Computed values

| crystal | symmetry | system | observed | theory | result |
|---|---|---|---|---|---|
| fergusonite yttrium orthoniobate | C2/c | - | band gap 4.55 eV (monoclinic fergusonite, powder, UV-vis diffuse reflectance) | mBJ | calculated widest gap in the density of states around EF 4.440 eV; calculated HOMO-LUMO energy gap ΔEHL 4.440 eV |
| HfSiC2 | R3m | Nb on the Hf site, (0001) biaxial strain ε∥ = +2.25% (ordered-cell indexing), 1 of 7 sublattice sites | - | HSE06 | calculated widest gap in the density of states around EF 1.750 eV; calculated HOMO-LUMO energy gap ΔEHL 0.000 eV; highest spin magnetic moment among all atomic sites 0.162 μ_B |